Simulation summary

Q: What does EAM (force field) give for MoW (space group P4/nmm)?
A: The volume is 15.8 Å³ per atom.

Q: What does DFT (PBEsol) give for HfZrGe2As2 (space group P4mm)?
A: The volume is 18.2 Å³ per atom.

Task: estimate the DFT (r2SCAN) result for Hg2Mg3Se4Te (space group Imm2).
Answer: volume 28.8 Å³ per atom

Q: What does MACE-MPA-0 (machine-learned potential) give for Ru3Ni2Al5 (space group P2/m) (+1.5% biaxial strain in the (001) plane)?
A: The volume is 13.3 Å³ per atom.

Q: What does DFT (PBEsol) give for Ba2BiH (space group P4/nmm)?
A: The volume is 31.7 Å³ per atom.

Q: What does PET-OMat-S (machine-learned potential) give for BaPtAl2 (space group Cmcm)?
A: The volume is 24.6 Å³ per atom.

Q: What does PET-OMat-S (machine-learned potential) give for A15 V3Pt (space group Pm-3n) (+2% biaxial strain in the (001) plane)?
A: The volume is 14.3 Å³ per atom.
In experiments on unstrained V3Pt (Pm-3n), the volume is 13.89 Å³/atom (diffraction).

Q: What does DFT (PBEsol) give for Ta4Ir5P5 (space group I-4) (at 6 GPa)?
A: The volume is 17.1 Å³ per atom.

Task: estimate the DFT (PBEsol) result for C14 TiCr2 (at 3 GPa).
Answer: volume 12.8 Å³ per atom
In experiments on TiCr2 (P63/mmc) at ambient pressure, the volume is 14.05 Å³/atom (diffraction).

Q: What does DFT (r2SCAN) give for Ge4SiC5 (space group Cm) (+0.5% uniaxial strain along [010])?
A: The volume is 11.9 Å³ per atom.

Task: estimate the MACE-MPA-0 (machine-learned potential) result for Ga2TaSbO8 (space group Cmmm) (at 9 GPa).
Answer: volume 10.7 Å³ per atom

Task: estimate the DFT (PBEsol) result for Ti5Ir3Ga2 (space group P3m1).
Answer: volume 15.2 Å³ per atom

Q: What does DFT (r2SCAN) give for In6AsSb5 (space group Pmmm)?
A: The volume is 26.5 Å³ per atom.

Task: estimate the hybrid DFT (HSE06) result for MgBr2 (space group Fm-3m).
Answer: volume 26.0 Å³ per atom

Q: What does SevenNet-0 (machine-learned potential) give for Cr3Cu (space group Cmmm)?
A: The volume is 11.6 Å³ per atom.

Task: estimate the optPBE-vdW result for C28H18N2O2 (space group P21/c).
Answer: volume 9.6 Å³ per atom
As measured, C28H18N2O2 (P21/c) has a volume of 9.75 Å³/atom (296 K, diffraction).